At the HSE06 hybrid DFT level, Sn2Ca4Te3Se3 (space group C2/m) shows a density of 4.735 g/cm^3, an average nearest-neighbour interatomic distance of 3.055 angstrom, a lattice parameter a of 22.89 angstrom, a cell length b of 4.367 angstrom, a lattice parameter c of 7.549 angstrom and a β angle of the conventional unit cell of 109.0 °.
At the GGA-PBEsol level, Al4PtSi (space group P4/mmm) shows an elastic constant C33 of 142.5 GPa, an elastic constant C44 of 79.14 GPa, a Poisson's ratio (Voigt–Reuss–Hill average) of 0.310, a longitudinal sound speed in the polycrystalline material of 5.716 km/s, a v_t (polycrystal) of 3.001 km/s and a θ_D^el of 386.0 K.
According to BEEF-vdW, CuIr2Zr (space group P4/mmm) has a formation energy per atom of -0.56 eV/atom.
At the r2SCAN meta-GGA level, Sn2C (space group I-4m2) shows a density of 6.284 g/cm^3, an average nearest-neighbour interatomic distance of 2.367 angstrom, a lattice parameter a of 3.466 angstrom, a lattice parameter c of 21.94 angstrom and an average first-shell bond length around the Sn site of 2.564 angstrom.
At the DFT-LDA level, WVNbZr (space group F-43m) shows an average volume per atom of 16.2 Å³ per atom.
At the HSE03 level, Sn2CuIn (space group P4/mmm) shows a min. optical phonon freq. at Γ (imag. as negative) of -43.56 cm⁻¹.
According to MACE-MPA-0+D3(BJ) (machine-learned potential), Pt2ZnMgO6 (space group R3) has a formation energy per atom of -1.26 eV/atom.
According to PET-OMAD-S (machine-learned potential), zinc-blende GaN has a G_H of 100.0 GPa, a Young's modulus (Voigt–Reuss–Hill average) of 253.0 GPa, a ΔE relative to the WZ phase of 4.09 meV per atom, a Poisson's ratio (Voigt–Reuss–Hill average) of 0.265, an estimated Vickers hardness (empirical correlation) of 15.10 GPa and a longitudinal sound speed in the polycrystalline material of 7.156 km/s. Experiment gives GaN (F-43m) a Knoop hardness of 1830 kgf/mm² (zincblende). Experiment gives GaN (F-43m) a Young's modulus of 293 GPa (film, Berkovich nanoindentation). Experiment gives GaN (P63mc) a shear modulus of 118 GPa, a Poisson's ratio of 0.255 (isotropic average of measured elastic constants) and a longitudinal speed of sound of 7.799 km/s (single crystal, average of measured single-crystal elastic constants).
At the GGA-PBEsol level, Al2In3N4Sb (space group Imm2) shows a formation energy per atom of -0.27 eV/atom.
At the MS0 level, P2S3 (space group Pmn21) shows a calculated energy gap of 2.87 eV.
According to PBEsol+SOC, ReCaF6 (space group R-3) ((11-20)-plane biaxial strain: +2%) has a largest atomic spin magnetic moment of 2.359 μ_B and a largest single-atom μ_orb (magnitude) of 0.157 μ_B.
According to optB86b-vdW, Sn2Ir (space group Fm-3m) has an average DOS within approximately ±0.4 eV of the Fermi level of 0.454 states/eV per atom.
At the GGA-PBEsol level, GaBAsSb (space group Pmm2) shows a v_t (polycrystal) of 2.981 km/s and a θ_D^el of 360.9 K.
At the PET-OMat-S (machine-learned potential) level, HfSc2N (space group Immm) ((001)-plane biaxial strain: -1.2%) shows a ΔE vs. the undeformed cell of 4.508 meV per atom and a direction-averaged in-plane stress σ_ip (positive for tension) of -3.423 GPa.
According to HSE06+BSE, Fr2AsOCl4F (space group I4mm) has an exciton binding energy (lowest direct state) of 2.259 eV and an energy of the first bright exciton of 1.153 eV.
According to PBEsol+U, AlAsO4 (space group F-43m) has a B_0 of 107 GPa. In experiments on AlAsO4 (trigonal, P3121), the bulk modulus is 36 GPa.
At the MS-PBEl level, Sr3BPO3 (space group P63/mmc) shows a formation energy per atom of -2.33 eV/atom.
At the DFT-LDA level, VRh (space group Pmma) shows a formation energy per atom of -0.34 eV/atom.
According to r2SCAN+SOC, Cu4Co (space group C2/m) has a magnetic moment per atom of 0.36 μ_B/atom.
At the HSE06 hybrid DFT level, CoZr5 (space group P4/mmm) (at the lattice parameters of Ti5Co) shows a calculated energy gap of 0.00 eV.
According to vdW-DF3-opt2, Mo2CSi (space group Pmn21) has a formation energy per atom of -0.13 eV/atom.
At the r2SCAN meta-GGA level, In2RbCsI6 (space group Cm) shows a θ_D^el of 60.23 K.
According to AM05, Au5Cr (space group P4/mmm) (remark: not the ground state) has an average DOS within approximately ±0.2 eV of the Fermi level of 0.628 states/eV per atom, a spin polarisation near the Fermi level of 38.51 % and a largest atomic spin magnetic moment of 3.329 μ_B.
According to GGA-PBEsol, LiAgGa2S4 (space group I-4) has an average volume per atom of 20.3 Å³ per atom.